revPBE gives monoclinic NaSbS2 (C2/c) a formation energy of -0.66 eV/atom. When CsLu7S11 (Cmce) is measured, the volume is 25.13 Å³/atom (293 K, diffraction). revPBE predicts that CsLu7S11 (No. 64) has a volume of 26.4 Å³/atom.